{"formula": "matlockite (ClFPb)", "xc": "DFT-LDA", "calculated band gap [eV]": 3.22, "experiment": "optical gap = 4.59 eV (single crystal, transmission edge)"}
{"formula": "Ga3Al3P5Sb", "sg": "P3m1", "xc": "DFT (PBE)", "formation energy [eV per atom]": -0.40}